First-principles data

ordered Sr₀.₅Ba₀.₅HfO₃ (#123), -0.5% axial strain in the [110] direction
functional: LDA
unit-cell edge length a: 4.084 Å
length of lattice vector c: 8.184 Å
density ρ: 8.247 g cm⁻³
⟨dNN⟩: 2.204 Å
min. Sr–1NN distance: 2.856 Å
maximum first-shell Sr–neighbour separation r_max: 2.898 Å

Ba₂O₄Ti (#139), using the Sr₂TiO₄ cell parameters
functional: MACE-MPA-0 (machine-learned potential)
bulk modulus: 187 GPa

m-HfO₂
functional: GLLB-SC
remark: doubtful
hole eff. mass (directional harmonic avg.): 3.744 mₑ

BiO₂TeY (#107), +1.6% axial strain in the [100] direction
functional: HSE06@PBE
calculated lowest direct band-gap energy E_dir: 2.047 eV

CrF₂ (#14), (100) in-plane biaxial strain of +1.2%
functional: PBE+D3(BJ)
unit-cell edge length a: 3.584 Å
cell length b: 4.727 Å
length of lattice vector c: 5.579 Å
density ρ: 3.738 g cm⁻³
⟨dNN⟩: 1.984 Å
min. F–1NN distance: 1.984 Å
lab value: CrF2 (P21/c): a = 3.505 Å (diffraction cell quoted from ICSD 31827, on the paper's own axes); unstrained CrF2 (monoclinic, P21/c): density 3.79 g/cm³

GeMgO₄Zn (#24)
functional: MACE-MPA-0 (machine-learned potential)
bulk modulus: 104 GPa

H2PbAlO2F3 (P-1), -1.2% biaxial strain in the (001) plane
functional: CHGNet 0.3.0 (machine-learned potential)
average volume per atom: 11.3 A^3/atom
lab value: unstrained H2PbAlO2F3 (P-1): volume 11.03 Å³/atom (diffraction)

CdSe (#194)
functional: GGA-PBEsol
density ρ: 6.996 g cm⁻³
⟨dNN⟩: 2.832 Å
unit-cell edge length a: 3.993 Å
length of lattice vector c: 6.580 Å
shortest distance between cadmium and a neighbouring atom: 2.832 Å
lab value: CdSe (cadmoselite, P63mc): density 5.6738 g/cm³ (X-ray density)

ordered BaZr₀.₅Ti₀.₅O₃ (#123), (110) in-plane biaxial strain of +3%
functional: GGA-PBE
hole eff. mass (directional harmonic avg.): 1.370 mₑ
elastic strain energy: 22.11 meV/atom
mean in-plane stress σ∥ (positive = tensile): 8.136 GPa

wurtzite GaN (#186)
functional: PET-OMAD-S (machine-learned potential)
energy difference ΔE with respect to the zincblende phase: -4.09 meV/atom

LuSi₂ (#191), (0001) in-plane biaxial strain of +1%
functional: GGA-PBE
remark: without LO-TO splitting
highest phonon wavenumber at q = 0 (without LO–TO splitting): 379 cm-1

PtS₄Zr (#10), (100) in-plane biaxial strain of -2%
functional: rev-vdW-DF2
average volume per atom: 19.8 A^3/atom

Co₃Ge₂PtSi₂ (#6), +2% axial strain in the [001] direction
functional: PET-OMat-S (machine-learned potential)
average volume per atom: 13.5 A^3/atom

PdIn3 (I4/mmm)
functional: GGA-PBEsol
E_form: -0.12 eV/atom

BaO₆SnTi₂ (#99)
functional: GGA-PBE
average electron effective mass: 0.88 mₑ

Mn₃O₄ (#43), -1.6% axial strain in the [001] direction
functional: GGA-PBEsol
elastic strain energy: 0.711 meV/atom
σ_uniaxial (tensile > 0): -1.192 GPa

cubic perovskite O₃PbSn
functional: GGA-PBEsol
average volume per atom: 13.5 A^3/atom
lab value: O3PbSn (Fd-3m): volume 15.39 Å³/atom (diffraction)

Br₂CsGeI (#123)
functional: GGA-PBE
hole eff. mass (directional harmonic avg.): 0.073 mₑ

O₃SnZn (#29)
functional: vdW-DF2
remark: doubtful: it includes the strain energy of another functional's geometry
E_form: -1.55 eV/atom

CaNb₂O₆ (#136)
functional: r²SCAN
remark: doubtful
average electron effective mass: 2.20 mₑ

Au₃Bi₂PS₆ (#164), using the Ag₃Bi₂PS₆ cell parameters
functional: GGA-PBEsol
remark: doubtful
density of states within about 0.4 eV of the Fermi energy: 0.267 states/eV per atom

B2 AlRu
functional: GGA-PBE
density ρ: 7.848 g cm⁻³
⟨dNN⟩: 2.601 Å
unit-cell edge length a: 3.004 Å
⟨dNN⟩ (Ru site, 8-fold coordination): 2.601 Å
lab value: density 7.87 g/cm³ (CsCl type (B2), theoretical density), a = 2.992 Å (diffraction)

ordered W₀.₅Mo₀.₅S₁.₅Se₀.₅ (#156), (0001) in-plane biaxial strain of +1.2%
functional: LDA
hole eff. mass (directional harmonic avg.): 0.679 mₑ

O₄SiTi (#109), (100) in-plane biaxial strain of -0.75%
functional: MACE-MPA-0 (machine-learned potential)
elastic strain energy: 2.150 meV/atom
mean in-plane stress σ∥ (positive = tensile): -5.015 GPa